face-centered cubic silver | PBEsol | atomic volume 17 A^3/atom; vs experiment: volume = 16.87 Å³/atom (diffraction)